Simulation summary

crystal & space group & case & expt. & theory & volume per atom [Å3/atom] \\
\hline
Co₃GeO₆ & R3 & - & - & r2SCAN & 9 \\
BaPd3Pb2 & Pmmn & - & - & r2SCAN & 24 \\
Na₂CrO₄ (disodium chromate) & Cmcm & - & volume = 13.84 Å³/atom (diffraction) & r²SCAN+U & 14 \\
CsTlCd₃Te₄ & Ima2 & - & - & r²SCAN+rVV10 & 36 \\
Au2In & Pnma & no spin & - & r2SCAN & 19 \\
Ir₃In₈ & Pm3̄m & - & - & PBE & 23 \\
CaPb₂TeO₆ & C2/c & - & - & r2SCAN & 14 \\
HfSn(PO4)2 & C2 & - & - & PBE & 16 \\
CoAsO₄ & P2₁/c & ISPIN = 1 & - & PBE & 9 \\
Hg₅As₂ & I2₁3 & - & - & HSE06+D3 & 30 \\
Mg₅Ni₂Co₃O₉ & Pmm2 & - & - & r2SCAN & 9 \\
TiMnFe₄Si₂ & I4₁/amd & - & - & PBE & 11 \\
RbSrRuO₄ & P4/nmm & - & - & r2SCAN & 15 \\
AgGaSeS & Pna21 & - & - & PBE & 24 \\
TiAsI3Cl4 & P63mc & - & - & r²SCAN+D4 & 38 \\
V3Re4Si & Im-3m & - & - & r2SCAN & 14 \\
TlAg₂VO₄ & I4̄2m & - & - & r2SCAN & 16 \\
Tl2ReI6 & Fm-3m & - & - & r²SCAN+rVV10 & 37 \\
Ir₃As₂P₄ & P2₁/c & - & - & r2SCAN & 16 \\
LiPd5Be3Ga & P4/mmm & - & - & r2SCAN & 12 \\
BaCu4S3 & Cmcm & - & volume = 18.24 Å³/atom (diffraction) & r²SCAN+rVV10 & 18 \\
Tl₂Cr₉MoS₁₆ & P1̄ & - & - & r2SCAN & 19 \\
Eu₆N₃Br₂F & P3̄m1 & - & - & r²SCAN+rVV10 & 20 \\
CsIBr & I4/mmm & - & - & r²SCANh & 50 \\
SrSiF6 & R-3m & - & - & r2SCAN & 12 \\
RePS & Pmn2₁ & - & - & r2SCAN & 15 \\
Cs₂AgNbS₄ & Fddd & - & volume = 32.21 Å³/atom (diffraction) & r²SCAN+rVV10 & 32 \\
KAu₃Zn₂ & P6/mmm & - & - & r2SCAN & 21 \\
Na₃MoCl₆ (sodium hexachloromolybdate(III)) & P3̄1c & - & volume = 25.05 Å³/atom (293 K, diffraction) & r²SCAN+U+rVV10 & 24 \\
MnV₄O₅ & Immm & - & - & r²SCAN+U & 10 \\
Na2LiAlF6 & P21/c & - & volume = 10.63 Å³/atom (293 K, diffraction) & r2SCAN & 10 \\
Tl4CrMoCl8 & P4mm & - & - & r²SCAN+U+rVV10 & 29 \\